First-principles data

When wurtz-stannite ZnCu2SiS4 is calculated with SevenNet-l3i5 (machine-learned potential), the volume is 18 Å^3/atom. Experimentally, ZnCu2SiS4 (Pmn21) has a volume of 18.26 Å³/atom (296 K, diffraction).
We ran LAK on VMo2 in #164 and found that its density of electronic states g(E) within roughly 0.2 eV on either side of the Fermi level is 0.558 states/eV per atom and its average electron speed at the Fermi level is 5.884 10⁵ m/s.
When Cu2HgPbS4 in #121 (under 4 GPa) is calculated with DFT (PBEsol), the density of electronic states g(E) within roughly 0.2 eV on either side of the Fermi level is 0.237 states/eV per atom.
We ran DFT-LDA on MgZn2O3 in #164 (remark: doubtful: it includes the strain energy of another functional's geometry) and found that its E_f is -2.1 eV/atom.
When silicon diselenide in #122 ((001) in-plane biaxial strain of +1.2%) is calculated with r2SCAN meta-GGA, the a-axis length is 5.957 Å, the lattice parameter c is 9.033 Å, the ρ_calc is 3.855 g/cm3, the mean distance to the closest neighbouring atom is 2.290 Å, the shortest Se–neighbor distance in the first coordination shell is 2.290 Å and the longest Se–neighbour distance in the first coordination sphere is 2.290 Å. In experiments on unstrained SiSe2 (phase not stated), the density is 3.665 g/cm³.
We ran TASK on Mn2FeZn in P4/mmm and found that its net magnetization is 2.3 μ_B/atom.
When Ti2MoS5Se in Cm is calculated with HSE06+D3(BJ), the E_f is -1.2 eV/atom.
We ran HSE06 hybrid DFT on FePdPt2 in #123 and found that its density of electronic states g(E) within roughly 0.2 eV on either side of the Fermi level is 0.421 states/eV per atom, its Hill shear modulus is 92.57 GPa, its VRH-averaged elastic modulus E is 244.4 GPa, its elastic modulus C11 is 315.5 GPa, its elastic modulus C12 is 182.3 GPa and its elastic modulus C13 is 183.7 GPa.
When Ba4MgS5 in R-3m is calculated with HSE06 hybrid DFT, the E_f is -2.1 eV/atom.
We ran HISS on Sr2InO3F in #129 (keeping the Ba2InO3F lattice) and found that its lowest optical phonon frequency at Γ (imaginary shown as negative) is -74.99 cm⁻¹.
When Cu2SnSiO6 in #25 is calculated with DFT (PBEsol) (remark: not the ground state; doubtful: it relaxed to a cell whose proportions differ from the given one's by over 8%), the maximum local spin moment is 0.608 Bohr magnetons.
When BeAg2SnSe4 in #82 is calculated with r2SCAN+D3(BJ) (remark: doubtful: it includes the strain energy of another functional's geometry), the E_f is -0.4 eV/atom.
When Nb2Ru3Al in Cmmm is calculated with r2SCAN+SOC, the volume is 15 Å^3/atom.
When CrPt5 in P4/mmm is calculated with MACE-MPA-0 (machine-learned potential), the E_f is -0.1 eV/atom.
When SrPbSb2O4Cl2 in #38 is calculated with TM, the me* is 0.57 m_0.
When MgMn3SeSTe2 in Pm (on the lattice of MgCd3SeSTe2) is calculated with MACE-MPA-0 (machine-learned potential) (remark: without LO-TO splitting), the highest-frequency Γ mode without LO–TO splitting is 246 cm⁻¹.
We ran v2-sregTM on PtCoO2 in #166 and found that its theoretical band gap is 0.0 eV. Experimentally, it has a band gap of 0 eV (delafossite 3R, metallic, no gap).
We ran r2SCAN meta-GGA on SrPtAs in #194 (remark: doubtful) and found that its phonon-induced electrical resistivity parallel to the basal plane at room temperature is 36.16 uOhm cm, its phonon contribution to the c-axis resistivity at room temperature is 538.5 uOhm cm, its λep is 0.882 and its 300 K electron mean free path is 2.953 nm.
When gold(I) sulfide in #224 (under 1 GPa) is calculated with DFT (PBEsol) (remark: without LO-TO splitting), the highest-frequency Γ mode without LO–TO splitting is 417 cm⁻¹.
When Co2Sn3Pb in #42 (under 4 GPa) is calculated with DFT (PBEsol), the lowest optical phonon frequency at Γ (imaginary shown as negative) is 99.57 cm⁻¹.
When BeZn2STe2 in P63mc is calculated with DFT (PBEsol), the lowest optical phonon frequency at Γ (imaginary shown as negative) is 29.10 cm⁻¹.
We ran DFT (PBEsol) on Cu3AgCl4 in #121 and found that its elastic modulus C13 is 52.60 GPa, its elastic modulus C33 is 60.67 GPa, its elastic modulus C44 is 0.90 GPa and its ν (Hill average) is 0.473.
We ran mBEEF on TiTaGe in #129 and found that its E_f is -0.4 eV/atom.
When In3GaN3Sb in #160 is calculated with HISS, the volume is 18 Å^3/atom.
When potassium metagallate in #194 is calculated with AK13, the average high-frequency dielectric constant is 3.265, the polarization-averaged long-wavelength refractive index is 1.807 and the birefringence n∥ − n⊥ relative to the optic axis is -0.092.
When In4AlAs5 in #82 is calculated with PBE0, the theoretical minimum direct energy gap is 1.430 eV.
We ran SevenNet-0+D3(BJ) (machine-learned potential) on dehydroxylated pyrophyllite (Al2Si4O11) in #2 and found that its volume is 13 Å^3/atom. When Al2Si4O11 (P-1) is measured, the volume is 13.06 Å³/atom (diffraction).
We ran MEAM (force field) on D022 VNi3 and found that its volume is 12 Å^3/atom. When it is measured, the volume is 11.14 Å³/atom (diffraction).
We ran DFT-LDA on HgInBiSe in #160 and found that its E_f is -0.1 eV/atom.
When GeSi4C5 in #44 (keeping the SnSi4C5 lattice) is calculated with HSE06 hybrid DFT, the theoretical minimum direct energy gap is 2.267 eV.
When Ba2BiNbO6 in #148 ((0001) in-plane biaxial strain of +2%) is calculated with HSE06+BSE, the refractive index n at 589 nm with electron-hole interaction is 2.589.
We ran r2SCAN meta-GGA on CuCd2GaTe4 in #121 and found that its a-axis length is 6.257 Å, its lattice parameter c is 12.72 Å, its ρ_calc is 5.792 g/cm3 and its mean distance to the closest neighbouring atom is 2.667 Å.